Simulation summary

## Ba3B12Se2 (space group I4/mmm)
HSE06 results
computed energy gap: 0.76 eV

## NH4Mo6S12·3NH3 (space group P1)
r2SCAN+rVV10 results
mean atomic volume: 14.3 Å^3/atom

## CaMg2AsP (space group P21/c)
HSE06 results
computed energy gap: 2.00 eV

## Sr3(BO3)2 (space group C2/c), no spin
r2SCAN results
mean atomic volume: 13.6 Å^3/atom
measured: Sr3(BO3)2 (R-3c): volume 13.48 Å³/atom (diffraction)

## Mg2ZnO3 (space group P4/mmm)
r2SCAN results
formation energy per atom: -2.50 eV/atom

## CsSi2P3 (space group P-4m2)
r2SCAN+rVV10 results
mass per unit volume: 3.29 g/cc
cohesive energy (E_coh): 3.92 eV/atom

## Au5Bi2Sb4 (space group C2/c), (134) slab
r2SCAN+D4 results
surface formation energy: 0.59 J m-2

## CsBa20O20 (space group Fmmm)
r2SCAN+rVV10 results
B_0: 24 GPa